Calculated properties

Within HSEsol, RbNaPbO3 (space group C2/c, No. 15) is found to have a net magnetization of 0.00 Bohr magnetons per atom.
Within r2SCAN+U, YbCuW2O8 (space group P2/c, No. 13) is found to have a mean atomic volume of 12.2 A^3/atom. When it is measured, the volume is 12.07 Å³/atom (diffraction).
AcGaO3 (space group Pm-3m, No. 221) was studied in DFT (r2SCAN), where its mass per unit volume equals 9.33 g/cm^3, its energy relative to competing phases equals -43 meV/atom and its E_coh equals 5.94 eV atom⁻¹.
Within r2SCAN+U, MgVF5 (space group C2/c) is found to have a mass per unit volume of 3.29 g/cm^3 and an energy relative to competing phases of 37 meV/atom.
Within DFT (r2SCAN), A15 Nb3Sn is found to have a heat of formation of -0.23 eV atom⁻¹. Experiment gives NbSn0.3333 (alloy, Pm-3n) a formation enthalpy of -21.59 kJ/mol, or -0.1678 eV/atom (298 K, Knudsen effusion mass spectrometry at high temperature).
Within r2SCAN+rVV10, an AgCdAlTe3(101) slab (space group Cc, No. 9) is found to have a specific surface energy of 0.43 J/m².
Ru5ZnSi4 (space group P4/mmm) was studied in DFT (r2SCAN), where its bulk modulus B_0 equals 246 GPa.
Within derived from the RPA on the volume (on r2SCAN's orbitals), CsCl-type ScAl is found to have a density (RPA) of 3.13 g/cm^3.
Within r2SCAN+U, Ba2CuF6 (space group Cmce, No. 64) is found to have a computed smallest direct band-gap energy E_g,dir of 2.97 eV.
Within DFT (r2SCAN), a Mn3Pd5Sn2(01-12) slab (space group R-3m, No. 166) is found to have a specific surface energy of 1.33 J/m².
Within hybrid DFT (HSE06), BaMgH4 (space group Cmcm, No. 63) is found to have a computed smallest direct band-gap energy E_g,dir of 3.60 eV and a computed energy gap including spin-orbit interaction of 3.28 eV.
a C6N4(10-2) slab (space group P21/c, No. 14) was studied in r2SCAN+D4, where its ionization potential (IP) equals 8.34 eV.
YMoO3 (space group Pnma, No. 62) was studied in DFT (r2SCAN), where its largest local moment equals 1.50 μB, its magnetic polarization J equals 0.00 T and its E(lowest non-FM order) − E(FM) equals -156 meV per magnetic atom.
Within DFT (r2SCAN), Ba4ZnSi3 (space group Amm2) is found to have a mean atomic volume of 33.1 A^3/atom.
Sc5Al (space group Cmmm, No. 65) was studied in DFT (r2SCAN), where its bulk modulus B_0 equals 62 GPa.
Pr2Cu2Ag (space group Cmmm, No. 65) was studied in DFT (r2SCAN) (remark: 4f moments left out), where its net magnetization equals 0.00 Bohr magnetons per atom.
monoclinic V2O3 was studied in r2SCAN+U, where its bulk modulus B_0 equals 216 GPa. Experiment gives V2O3 (karelianite, corundum type, R-3c) a bulk modulus of 175 GPa (300 K).
K2ZnSiTe4 (space group I-42m, No. 121) was studied in DFT (r2SCAN), where its mass per unit volume equals 4.40 g/cm^3, its energy relative to competing phases equals 1 meV/atom and its E_coh equals 2.86 eV atom⁻¹.
Within r2SCAN+rVV10, Cu2Al2Te3Se (space group C2, No. 5) is found to have a mean atomic volume of 25.5 A^3/atom.
Within DFT (r2SCAN), Ca5Y3Mn3Ti5O24 (space group P1) is found to have a G of 80 GPa and a Young's modulus (Y) of 208 GPa.
The (21-30) surface of NbMn2 (space group P63/mmc) was studied in DFT (r2SCAN), where its vacuum work function equals 3.97 eV.
Sm2PdO4 (space group P21/c) was studied in r2SCANh (remark: 4f levels left out), where its computed energy band gap equals 1.27 eV.
Within hybrid DFT (HSE06), BeCdGe2P4 (space group I-4, No. 82) is found to have a computed smallest direct band-gap energy E_g,dir of 2.01 eV.
Within hybrid DFT (HSE06), La3Al5O12 (space group Ia-3d) is found to have a mean atomic volume of 11.9 A^3/atom.
Within DFT (r2SCAN), LaAsTe3 (space group Pna21, No. 33) is found to have a mean atomic volume of 33.1 A^3/atom.
monoclinic InVO4 (space group C2/m) was studied in DFT (r2SCAN), where its heat of formation equals -2.27 eV atom⁻¹.
Within r2SCAN+rVV10, CuAl3P2Se2 (space group P-4m2, No. 115) is found to have a heat of formation of -0.73 eV atom⁻¹.
Within DFT (r2SCAN), a MgGeAs2(116) slab (space group I-42d, No. 122) is found to have a specific surface energy of 0.74 J/m².
ZnPtSeO6 (space group P-31c, No. 163) was studied in r2SCAN+rVV10, where its mean atomic volume equals 10.4 A^3/atom.
ZrTeSe (space group P3m1, No. 156) was studied in hybrid DFT (HSE06), where its computed smallest direct band-gap energy E_g,dir equals 0.95 eV and its computed energy gap including spin-orbit interaction equals 0.00 eV.
tetragonal rutile SnO2 was studied in QSGW with the vertex, where its quasiparticle band gap from QSGW including vertex corrections equals 4.19 eV and its lowest direct QP bandgap (QSGW incl. vertex correction) equals 4.19 eV. When it is measured, the band gap is 3.5 eV (approximate) and the band gap is 3.5 eV (n-type electrode).
SrZrTeO6 (space group P312, No. 149) was studied in an optimally tuned hybrid (PBE-based), where its tuned short-range exact-exchange admixture equals 26.4 % and its position variance ⟨r²⟩ − ⟨r⟩² of the tuning Wannier function equals 1.54 Å².